First-principles data

- tetragonal ZrGeSb (P4/nmm), ε_[001] = -1%, uniaxial: HISS (remark: without LO-TO splitting) highest phonon wavenumber at q = 0 (without LO–TO splitting) 230 cm⁻¹
- tetragonal Rb3KSe2 (P-4m2): PBEsol direction-averaged hole mass mh (harmonic mean) 2.355 mₑ, G_Hill 7.23 GPa, VRH Young's modulus 18.83 GPa, elastic constant C11 25.22 GPa, elastic constant C12 12.46 GPa
- 6H-zinc sulphide: SCAN+rVV10 V/N 19.2 Å³ per atom [measured: ZnS (16-layer polytype, P63mc): volume 19.78 Å³/atom (diffraction)]
- Sr2LaFeRu2O9 (P-3m1): vdW-DF-C09 calculated Eg 0.00 eV
- LaLuS2F2 (C2/m): r²SCAN-L calculated Eg 2.39 eV
- rhombohedral Ti2Se3 (R-3c): GFN1-xTB (tight binding) (remark: without LO-TO splitting) highest phonon wavenumber at q = 0 (without LO–TO splitting) 260 cm⁻¹
- CaAu2AgZn2 (P-3m1): AM05 V/N 18.5 Å³ per atom
- cubic double perovskite barium magnesium tungstate: PBEsol (remark: without LO-TO splitting) highest phonon wavenumber at q = 0 (without LO–TO splitting) 806 cm⁻¹ [measured: highest zone-centre phonon 812 cm⁻¹ (powder, Raman)]
- CaMg2Sb2 (P-3m1), +1% biaxial strain in the (0001) plane: PBEsol wavenumber of the lowest-lying optical phonon at the Brillouin zone centre (negative if imaginary) 76.15 cm⁻¹, direction-averaged lattice contribution to the thermal conductivity at 300 K 4.677 W m-1 K-1, phonon thermal conductivity perpendicular to the c-axis at 300 K 4.739 W m-1 K-1, lattice contribution to the c-axis thermal conductivity at 300 K 4.554 W m-1 K-1, isotopically pure lattice thermal conductivity κ_pure at 300 K, averaged over x, y and z 4.729 W m-1 K-1 [measured: unstrained CaMg2Sb2 (P-3m1): thermal conductivity 4.55 W/(m K) (polycrystal, 295 K, laser flash)]
- monoclinic Li2LaBiSe4 (P2/m): LDA V/N 23.4 Å³ per atom
- CdSnGeZnO4 (Pm), +3% shear strain between [010] and [001]: r2SCAN calculated Eg 1.06 eV
- tetragonal Hf2ZnGa (P4/mmm): PET-MAD-S 1.6 (machine-learned potential) G_Hill 53.88 GPa, VRH Young's modulus 138.7 GPa, elastic constant C11 167.2 GPa, elastic constant C12 69.20 GPa, elastic constant C13 88.01 GPa, elastic constant C33 152.6 GPa
- tetragonal Mo2H (I4_1/amd): PBEsol K0 261 GPa
- hexagonal YNi3Zn2 (P6/mmm): BEEF-vdW DOS within ~0.2 eV of EF 0.512 states/eV per atom
- trigonal RbScZnCl6 (P312): AK13 (remark: doubtful) electron effective mass 5.96 mₑ
- rhombohedral Ti2AlC (R3m): optB88-vdW DOS within ~0.2 eV of EF 0.362 states/eV per atom, mean carrier speed at the Fermi energy 3.982 10⁵ m/s
- trigonal Sr3Se2Te (P-3m1): SOGGA direction-averaged hole mass mh (harmonic mean) 0.406 mₑ, G_Hill 26.47 GPa, VRH Young's modulus 65.67 GPa, elastic constant C11 75.11 GPa, elastic constant C12 21.38 GPa
- tetragonal MgBeGe2P4 (I-4): PET-OMAD-S (machine-learned potential) G_Hill 39.04 GPa, VRH Young's modulus 100.1 GPa, elastic constant C11 110.9 GPa, elastic constant C12 58.47 GPa, elastic constant C13 59.10 GPa, elastic constant C33 115.7 GPa
- tetragonal Ga7PAs6 (I-4m2): HSE06 electron effective mass 0.07 mₑ
- MnNi2 (C2/m): PBEsol (remark: not the ground state) wavenumber of the lowest-lying optical phonon at the Brillouin zone centre (negative if imaginary) 162.7 cm⁻¹
- trigonal Hf2S3Te (P3m1): rVV10 wavenumber of the lowest-lying optical phonon at the Brillouin zone centre (negative if imaginary) 21.40 cm⁻¹
- orthorhombic Sc2Ni2Ge (Immm): AM05 calculated Eg 0.00 eV
- trigonal Zr3AlC2N2 (P3m1): PBEsol bulk resistivity at room temperature 51.1 μΩ cm
- monoclinic CH4 (methane) (C2/c), at a pressure of 8 GPa: rVV10 wavenumber of the lowest-lying optical phonon at the Brillouin zone centre (negative if imaginary) 150.4 cm⁻¹
- half-Heusler TaFeSb: PBEsol K0 193 GPa
- orthorhombic Mo3Al (Cmcm): LDA V/N 14.9 Å³ per atom
- rhombohedral MgBeZn2Te4 (R3m), -0.8% equibiaxial strain in (10-10): HSE06 unit cell dimension c 42.28 Å, ρ_calc 4.972 g/cm^3, average nearest-neighbor distance ⟨dNN⟩ 2.584 Å, minimum first-shell coordination distance d_min of Te 2.420 Å, d_max from Te to its first coordination shell 2.787 Å, perpendicular strain ε⊥ along the (10-10) normal 0.623 %
- monoclinic Y2SnTe4 (C2/m): MACE-MPA-0 (machine-learned potential) V/N 36.1 Å³ per atom
- cubic ZrV3C4 (Pm-3m): PBEsol K0 285 GPa
- orthorhombic WCu2Ni (Pmmm): SOGGA K0 227 GPa
- orthorhombic TaNi5 (Cmmm), -1.5% equibiaxial strain in (001): r2SCAN DOS within ~0.2 eV of EF 0.781 states/eV per atom, energy relative to the unstrained structure 5.192 meV atom⁻¹, mean in-plane stress (negative in compression) -4.823 GPa
- tetragonal TiMoCu (P4/nmm): PET-OMat-S (machine-learned potential) K0 166 GPa